At the r2SCAN level, Co3 Cu1 Pt1 [R3m] (at 5 GPa) shows a DOS within ~0.2 eV of E_F of 0.684 states/eV per atom, a degree of spin polarisation around E_F of -59.78 % and a max. atomic spin moment m_s of 1.972 μ_B.
At the AM05 level, LuAgPb [P63mc] shows a DOS within ~0.2 eV of E_F of 0.167 states/eV per atom.
At the PBEsol level, Co1 Ru8 [I4/mmm] shows a DOS within ~0.2 eV of E_F of 1.105 states/eV per atom.
At the PBEsol level, Au2 Bi1 In1 Ni1 [P3m1] (on the lattice of PdAu2InBi) shows a DOS within ~0.2 eV of E_F of 0.581 states/eV per atom.
According to vdW-DF3-opt1, NbPt3 [I4/mmm] (+2.4% biaxial strain in the (001) plane) (remark: doubtful: the average over energy may be far from the value at the Fermi level itself, and can even change the other way) has a DOS within ~0.2 eV of E_F of 0.497 states/eV per atom.
At the vdW-DF3-opt2 level, La1 Ru1 Si2 [Cmcm] shows a DOS within ~0.2 eV of E_F of 0.726 states/eV per atom.
According to AM05, Ag1 Al2 Au4 Cu1 [R-3m] has a DOS within ~0.2 eV of E_F of 0.252 states/eV per atom.
According to r2SCAN, La3Pd2Ge4 [C2/m] has a DOS within ~0.2 eV of E_F of 0.505 states/eV per atom.
According to AM05, Ni1 V1 [P4/nmm] has a DOS within ~0.2 eV of E_F of 0.838 states/eV per atom and a mean carrier speed at the Fermi energy of 2.703 10⁵ m/s.
According to PBEsol, C1 Mo1 N1 Ti1 [R3m] (on the lattice of TiZrCN) has a DOS within ~0.2 eV of E_F of 0.439 states/eV per atom and a mean carrier speed at the Fermi energy of 4.504 10⁵ m/s.
According to r2SCAN, Co2 Fe1 Rh1 [I-4m2] (on the lattice of FeIr2Rh) has a DOS within ~0.2 eV of E_F of 0.730 states/eV per atom, a mean carrier speed at the Fermi energy of 3.779 10⁵ m/s, a degree of spin polarisation around E_F of -59.58 %, a max. atomic spin moment m_s of 3.256 μ_B and an orbital magnetic moment of the most magnetic element of 0.069 μ_B.
At the LDA level, Co4 Ga1 [I4/m] (-2.4% biaxial strain in the (001) plane) shows a DOS within ~0.2 eV of E_F of 1.379 states/eV per atom, a degree of spin polarisation around E_F of -53.62 %, a max. atomic spin moment m_s of 1.187 μ_B, an E_MAE (easy axis > 0) of 0.095 meV per atom, a magnetocrystalline anisotropy constant K (K > 0 for an easy axis) of 1.483 MJ/m³ and an orbital magnetic moment of the most magnetic element of 0.057 μ_B.
According to HSE06, L10 FePt [P4/mmm] (at 2 GPa) has a DOS within ~0.2 eV of E_F of 0.352 states/eV per atom, a degree of spin polarisation around E_F of -42.79 % and a max. atomic spin moment m_s of 3.362 μ_B. Measurements on FePt (P4/mmm) find an ordered moment of 2.8 μB (for Fe, by neutron diffraction, on a bulk sample).
According to WC, Sc2FeCo3 [R-3m] (-1.6% biaxial strain in the (0001) plane) has a DOS within ~0.2 eV of E_F of 1.134 states/eV per atom, a degree of spin polarisation around E_F of -18.75 % and a max. atomic spin moment m_s of 1.640 μ_B.
At the LDA+U level, Ba1 Eu1 Ir1 Zn6 [P3m1] shows a DOS within ~0.2 eV of E_F of 0.498 states/eV per atom, a degree of spin polarisation around E_F of 3.45 % and a max. atomic spin moment m_s of 6.737 μ_B.
At the LDA level, PtCu5 [P4/mmm] shows a DOS within ~0.2 eV of E_F of 0.350 states/eV per atom.
At the r2SCAN level, Cd3 Ru2 Y1 [P6/mmm] (at 20 GPa) shows a DOS within ~0.2 eV of E_F of 0.800 states/eV per atom.
At the PBEsol level, Rh1 Sb1 Te1 [Pmn21] shows a DOS within ~0.2 eV of E_F of 0.187 states/eV per atom.
According to r2SCAN+SOC, Sc2AsTe [R-3m] has a DOS within ~0.2 eV of E_F of 0.466 states/eV per atom and a mean carrier speed at the Fermi energy of 4.658 10⁵ m/s.
According to LDA, Co4 Pt1 Ti1 [F-43m] (-1.5% biaxial strain in the (111) plane) has a DOS within ~0.2 eV of E_F of 1.644 states/eV per atom, a degree of spin polarisation around E_F of -57.55 %, a max. atomic spin moment m_s of 1.197 μ_B, an E_MAE (easy axis > 0) of 0.070 meV per atom, a magnetocrystalline anisotropy constant K (K > 0 for an easy axis) of 0.994 MJ/m³ and an orbital magnetic moment of the most magnetic element of 0.031 μ_B.
According to r2SCAN+D3(BJ), Br2 I1 O1 Sb1 [C2/m] has a DOS within ~0.2 eV of E_F of 0.318 states/eV per atom.
According to LAK, C3 Ti2 V2 [R3m] (+1% biaxial strain in the (0001) plane) has a DOS within ~0.2 eV of E_F of 0.372 states/eV per atom.
According to r2SCAN, Co1 Gd1 Pb1 Si2 [Aem2] (at 10 GPa) has a DOS within ~0.2 eV of E_F of 0.354 states/eV per atom, a degree of spin polarisation around E_F of -0.07 % and a max. atomic spin moment m_s of 6.785 μ_B.
At the MVS level, Au1 Cr1 Mg2 N1 [P4/mmm] (remark: not the ground state) shows a DOS within ~0.2 eV of E_F of 0.359 states/eV per atom, a degree of spin polarisation around E_F of 7.66 % and a max. atomic spin moment m_s of 3.138 μ_B.